Calculated properties

| formula | symmetry | case | method | result | expt. |
|---|---|---|---|---|---|
| monoclinic CdCu2SiSeS3 | Cm | - | r2SCAN+rVV10 | density 4.69 g cm⁻³; energy above the lowest-energy combination of other phases 12 meV atom⁻¹; cohesion energy 3.87 eV atom⁻¹ | - |
| cubic Pd8Lu3Sb4 | Fm-3m | - | r²SCAN | net spin moment 0.0 μB/atom | - |
| rhombohedral HgP4 | R-3m | - | HSE06 with spin-orbit coupling where it matters, at 300 K | electron density-of-states effective mass (HSE06) 0.39 m_e | - |
| rhombohedral Be4Ni4P | R3m | - | r²SCAN | net spin moment 0.0 μB/atom | - |
| molybdenite (MoS2) | P63/mmc | - | rev-vdW-DF2 | atomic volume 18 Å^3/atom | volume = 17.73 Å³/atom (diffraction) |
| tetragonal W2Ta | I4/mmm | - | r²SCAN | ΔH_f -0.1 eV atom⁻¹ | - |
| Ag3Cu5O4 | C2/m | temperature: 300 | Boltzmann equation in r2SCAN+U | Tr(κ_ph)/3 at 300 K from the phonon Boltzmann equation at the r2SCAN+U level 1.37 W m-1 K-1; lattice thermal conductivity along the least conductive direction at 300 K (BTE, r2SCAN+U) 1.03 W m-1 K-1; r2SCAN+U Boltzmann-transport phonon thermal conductivity anisotropy factor (highest/lowest direction) at T = 300 K 1.59; mean fractional linewidth ⟨Γ/ω⟩ at T = 300 K from the r2SCAN+U phonon Boltzmann equation 4.84 %; proportion of κ_lat due to intermode phonon tunnelling at 300 K (Boltzmann transport, r²SCAN+U) 20.34 % | - |
| trigonal ZrBaTeO6 | P312 | - | r²SCAN | net spin moment 0.0 μB/atom | - |
| tetragonal Co2CuO4 | I41/amd | (110) facet | r²SCAN | ionisation energy 5.3 eV | - |
| orthorhombic Mo3C2H | Immm | - | r²SCAN | K_0 294 GPa | - |
| trigonal NiSiO4 | P-3m1 | temperature: 600, bands: hse06, doping: 21 | Boltzmann transport with scattering in proportion to the density of states (r2SCAN's bands fitted to HSE06's, with spin-orbit coupling) | S (n-type, 10²¹ cm⁻³, 600 K, 1/τ ∝ DOS) -150 μV K⁻¹; Seebeck coefficient α with DOS-proportional scattering at a p-type doping level of 10²¹ cm⁻³ and 600 K 92 μV K⁻¹ | - |
| cubic Ti4ON3 | Pm-3m | - | r²SCAN | K_0 284 GPa | - |
| monoclinic Cu5Li2S5 | C2 | - | r²SCAN | atomic volume 16 Å^3/atom | - |
| rhombohedral SnGe2Te4 | R-3m | - | rev-vdW-DF2 | net spin moment 0.0 μB/atom | - |
| rhombohedral Y2N | R-3m | spin-orbit: if heavy | r²SCAN | ρ_ph(300 K) along the best-conducting direction (r2SCAN, SOC-corrected where applicable) 34.68 micro-ohm cm; resistivity anisotropy ρ_max/ρ_min (r2SCAN, with any spin-orbit correction) 3.51; ρ_ph(77 K) from Ziman's formula (r2SCAN, with any SOC correction) 5.23 micro-ohm cm; relative increase in electron-phonon resistivity with temperature at 300 K in r²SCAN (spin-orbit correction included, if any) 0.393 % per K; electron momentum relaxation time at 300 K (Drude model) 9.1 fs; Drude plasma frequency calculated with r2SCAN 3.43 eV | - |
| hexagonal Au2Hf | P6222 | - | r²SCAN | ΔH_f -0.6 eV atom⁻¹ | - |